## WC-type MoP, +2% equibiaxial strain in (10-10), other strain components zero
DFT (PBE) results
remark: without LO-TO splitting
highest zone-center phonon frequency: 374 cm⁻¹
lab value: unstrained MoP (P-6m2): highest zone-centre phonon 409 cm⁻¹ (single crystal, Raman at room temperature)

## ordered Mg0.25Zn0.75O in #156, -1% equibiaxial strain in (11-20)
DFT (PBEsol) results
strain normal to the (11-20) plane: 1.128 %

## BaNi2AsP in #107
DFT (PBEsol) results
formation energy: -0.8 eV per atom

## GeSi3C4 in Cm
GFN1-xTB (tight binding) results
volume: 11 Å³ per atom

## Ge2SbGaTe5 in P3m1, -0.8% biaxial strain in the (0001) plane
rev-vdW-DF2 results
lattice constant a: 4.161 Å
lattice constant c: 16.92 Å
density: 6.380 g/cm³
mean distance to the nearest neighbour: 2.920 Å
shortest distance from Sb to its first shell of neighbours: 2.996 Å
longest distance from Sb to its first shell of neighbours: 3.178 Å

## Y2Ni2SiTe in R3m, -3% biaxial strain in the (0001) plane
PET-MAD-S 1.6 (machine-learned potential) results
energy relative to the unstrained cell: 15.16 meV/atom
mean in-plane stress, positive in tension: -3.780 GPa

## GeHf2O6 in #21, +1% equibiaxial strain in (100)
r2SCAN meta-GGA results
remark: doubtful
hole mass (harmonic mean over directions): 2.774 m_e

## ZrSnSe4 in #164
PBE+D3(BJ) results
shear modulus (Hill average): 22.08 GPa
Young's modulus (Hill average): 54.75 GPa
elastic constant C11: 109.8 GPa
elastic constant C12: 26.21 GPa
elastic constant C13: 12.00 GPa
elastic constant C33: 39.07 GPa

## ReSTe in #187
r2SCAN+rVV10 results
density of states within about 0.2 eV of the Fermi level: 0.613 states/eV per atom
spin polarisation near the Fermi level: 19.11 %
largest spin moment on one atom: 0.756 μB

## GeSb2S4 in I-4m2
DFT (PBE) results
lowest optical phonon at the zone centre (negative if imaginary): -168.8 cm⁻¹

## SiSn in Fm-3m
PET-OMat-S (machine-learned potential) results
bulk modulus: 48 GPa

## ordered InSb0.25P0.75 in #215
DFT (PBE) results
remark: doubtful
lowest optical phonon at the zone centre (negative if imaginary): 62.91 cm⁻¹

## 2H delafossite CuAlO2, -2% equibiaxial strain in (0001)
DFT (PBEsol) results
energy relative to the unstrained cell: 10.25 meV/atom

## Ba2HfMnO6 in P4/mmm
PET-OMat-S (machine-learned potential) results
remark: not the ground state
elastic constant C44: 93.50 GPa

## ThCN in #12, -1% equibiaxial strain in (100)
DFT (PBEsol) results
calculated band gap: 1.0 eV

## rock-salt NaBr, under 8 GPa pressure
DFT (PBEsol) results
volume: 21 Å³ per atom
lab value: NaBr (Fm-3m) at ambient pressure: volume 26.65 Å³/atom (305 K, diffraction)

## CrAlF5 in #71
DFT (PBEsol) results
density: 3.436 g/cm³
mean distance to the nearest neighbour: 1.831 Å
lattice constant a: 3.628 Å
lattice constant b: 6.199 Å
lattice constant c: 7.476 Å
mean distance from the Al site to its 6 nearest neighbours: 1.815 Å

## WTe2, free-standing 2D crystal
PBE0@PBE results
ionization potential: 5.2 eV

## PbSnSSe in Pmm2
DFT-LDA results
remark: doubtful
shear modulus (Hill average): 26.02 GPa
Young's modulus (Hill average): 66.99 GPa
Poisson's ratio (Hill average): 0.287
longitudinal speed of sound in a polycrystal: 3.498 km/s
transverse speed of sound in a polycrystal: 1.911 km/s
elastic Debye temperature: 215.7 K

## ordered AlSe0.5S0.5, free-standing 2D crystal
DFT (PBEsol) results
electron affinity: 4.0 eV

## ordered Ge0.125Si0.875 in #146, -4.5% equibiaxial strain in (0001)
GFN1-xTB (tight binding) results
volume: 19 Å³ per atom

## Fe2GeSi in P-6m2, +2% biaxial strain in the (0001) plane
DFT (PBE) results
net magnetic moment: 0.5 μB per atom
lab value: unstrained FeSi0.5Ge0.5 (alloy, cubic FeSi type, P213): saturation moment per atom 0.1 μB (polycrystal, 5 K, spontaneous moment, SQUID magnetometry)

## MnCo2Ni in #51, [010] axis strained uniaxially by +2%
DFT (PBE) results
lattice constant a: 4.950 Å
lattice constant b: 3.610 Å
lattice constant c: 4.976 Å
density: 8.649 g/cm³
mean distance to the nearest neighbour: 2.467 Å
shortest distance from Mn to its first shell of neighbours: 2.460 Å

## GaS, sheet
HSE06@PBE results
calculated smallest direct gap: 3.644 eV